HSE06 run on cubic Mn2CoGa [F-43m, No. 216], +1.2% biaxial strain in the (001) plane finished: magnetic moment = 2.44 μB per atom; vs experimental value: unstrained Mn2CoGa (F-43m): saturation moment per atom = 0.5125 μB (polycrystal, 5 K, SQUID VSM magnetisation)